Formula  Space group  Case  Method  Average volume per atom [Å3/atom]  experimental value
Ta2NbVS8  Pmm2  -  HSE06+D3(BJ)  18.1  -
HfZrPt2S6Se2  Cm  -  PET-OMAD-S+D3(BJ) (machine-learned potential)  19.0  -
Rb2LaYO4  P2/m  -  HSE06  18.4  -
LiO8  Cm  -  PBEsol  10.5  -
Mg3Zr2  R-3m  +3% biaxial strain in the (0001) plane  rVV10  24.4  -
Li2PbSSe2  Cmc2_1  -  PBEsol+D3  24.2  -
Au2CuZn4  R-3m  -  PBEsol  15.5  -
Mg3HgS4  P-43m  -0.75% uniaxial strain along [001]  PBEsol  23.2  -
BaAl2SiSe6  P1  -  PBEsol  25.7  -
Ti3InN  Pm-3m  -  r2SCAN  14.6  -
RbIO3  Pmn21  -  PBEsol  18.0  RbIO3 (Pm-3m): volume 18.47 Å³/atom (diffraction)
MgSiPSb  Cc  -  rMS-RPBEl  25.6  -
HfZrMoN2  R3m  -  PET-OMAD-S (machine-learned potential)  12.8  -
Ga3BAs4  P-4m2  -  r2SCAN+D3(BJ)  20.1  -
dolomite-type SrMgC2O6  -  +2% biaxial strain in the (0001) plane  PBEsol  11.6  -
BaThF6  Fm-3m  -  r2SCAN  28.3  -